formula, space group, case, experimental value, method, remark, result
ordered Mg0.8Zn0.2O, "C2/m, No. 12", -, -, PBEsol, -, directionally averaged hole effective mass (harmonic mean) 1.216 m_e; G_VRH 112.2 GPa; VRH Young's modulus 274.6 GPa; ν (Hill average) 0.224; aggregate compressional wave velocity VP 8.582 km s⁻¹
Sr2Fe2OS2Cl2, "I4/mmm, No. 139", uniaxial [001] strain of +1%, -, HSE06, -, highest spin magnetic moment among all atomic sites 3.570 μ_B; E_strain 0.489 meV/atom; uniaxial stress (tension positive) 0.795 GPa
K4OCl2, I4/mmm, -, -, LDA, -, calculated minimum direct band gap 0.791 eV
Mn7S3Te4, "Imm2, No. 44", -, -, r2SCAN+rVV10, not the ground state; doubtful: it includes the strain energy of another functional's geometry, ΔHf -0.73 eV atom⁻¹
HfZrPtS6, P3m1, +1.5% biaxial strain in the (0001) plane, -, LDA, -, calculated minimum direct band gap 1.101 eV
ordered Sr0.5Ca0.5Sc2O4, "F-43m, No. 216", -, -, rigid-ion Morse (force field), -, bulk modulus 139 GPa
Al2NP, "Pmn21, No. 31", -, -, PBEsol, -, G_VRH 50.69 GPa; VRH Young's modulus 133.2 GPa; ν (Hill average) 0.314; calculated Vickers hardness (empirical relation) 7.654 GPa; aggregate compressional wave velocity VP 8.142 km s⁻¹; S-wave velocity of the polycrystalline material 4.240 km s⁻¹
SiO2, Ibam, -3.6% uniaxial strain along [100], "unstrained SiO2 (amorphous, fused quartz): static permittivity = 3.78 (at 1 kHz)", r2SCAN, -, static εr 4.5
CsCl-type MnRh, -, "+2.4% biaxial strain in (110), no Poisson relaxation", "unstrained MnRh (tetragonal CuAu (L1_0) type, P4/mmm): ordered moment = 2.3 μB (for Mn, 77 K, neutron diffraction)", r2SCAN+rVV10, -, "near-Fermi-level density of states (DOS, window half-width ≈ 0.2 eV) 0.971 states/eV per atom; Fermi velocity averaged over the Fermi surface 3.661 10⁵ m/s; spin polarisation in the vicinity of the Fermi level 60.46 %; highest spin magnetic moment among all atomic sites 3.796 μ_B; E_strain 20.09 meV/atom; ⟨σ∥⟩ (tension positive) 8.807 GPa"
Zn5AuCu2, "I4/mmm, No. 139", lattice fixed to that of Pd5AuCu2, -, r2SCAN, doubtful, ρ(300 K) 7.1 μΩ·cm
Ti3Si, "I4/mmm, No. 139", lattice fixed to that of Ti3Ge, -, WC, -, "near-Fermi-level density of states (DOS, window half-width ≈ 0.2 eV) 0.950 states/eV per atom; Fermi velocity averaged over the Fermi surface 2.515 10⁵ m/s"
PdAl6Ge2, P-62m, -, -, PBEsol, -, ρ 4.569 g/cm^3; mean nearest-neighbor separation 2.566 Å; lattice constant a 6.674 Å; c-axis lattice parameter 3.897 Å; average nearest-neighbor distance at the 9-coordinate Pd site 2.582 Å
ordered Ga0.5Al0.5N, "P4/nmm, No. 129", "+1.6% biaxial strain in (001), no Poisson relaxation", -, LDA, -, E_strain 7.869 meV/atom; ⟨σ∥⟩ (tension positive) 8.497 GPa
TlCl, "Cmcm, No. 63", -, TlCl (Pm-3m): volume = 29.68 Å³/atom (diffraction), rev-vdW-DF2, -, volume 30.2 Å^3/atom
BaBiAsO6, "P312, No. 149", -, -, r2SCAN, -, lowest optical phonon frequency at Γ (imaginary shown as negative) 90.53 cm⁻¹; direction-averaged optical dielectric constant 3.812; mean long-wavelength refractive index 1.952; birefringence n∥ − n⊥ relative to the optic axis -0.281
Ca4Bi6O13, "Amm2, No. 38", at 20 GPa, "Ca4Bi6O13 (Amm2) at ambient pressure: band gap = 2.82 eV (powder, diffuse reflectance)", DD-r2SCANH, -, calculated energy band gap 3.14 eV
AuAsTe, "Cm, No. 8", -, -, rVV10, -, volume 26.1 Å^3/atom
Au2SiS3, "Cc, No. 9", -, -, PBEsol+D3(BJ), -, directionally averaged hole effective mass (harmonic mean) 0.575 m_e
InGa2NAs2, "Imm2, No. 44", -, -, PBEsol, -, ΔHf -0.09 eV atom⁻¹
ordered ScSe0.5Te0.5, "R-3m, No. 166", -, -, HSE06, doubtful: it includes the strain energy of another functional's geometry, ΔHf -1.52 eV atom⁻¹
NiBi2, "C2/m, No. 12", uniaxial [001] strain of +2.4%, -, PET-OMat-S (machine-learned potential), -, volume 24.4 Å^3/atom
MoSi2-type Ti2Pd, "I4/mmm, No. 139", -, -, r2SCAN, -, "near-Fermi-level density of states (DOS, window half-width ≈ 0.2 eV) 0.590 states/eV per atom; Fermi velocity averaged over the Fermi surface 4.497 10⁵ m/s"
MgVI3Br, "C2/m, No. 12", -, -, r2SCAN+D3(BJ), -, volume 31.9 Å^3/atom
delta-TaNO, -, "biaxial ε∥ = -4.5%, (001) plane", -, PET-MAD-S 1.6+D3(BJ) (machine-learned potential), -, lowest optical phonon frequency at Γ (imaginary shown as negative) -63.60 cm⁻¹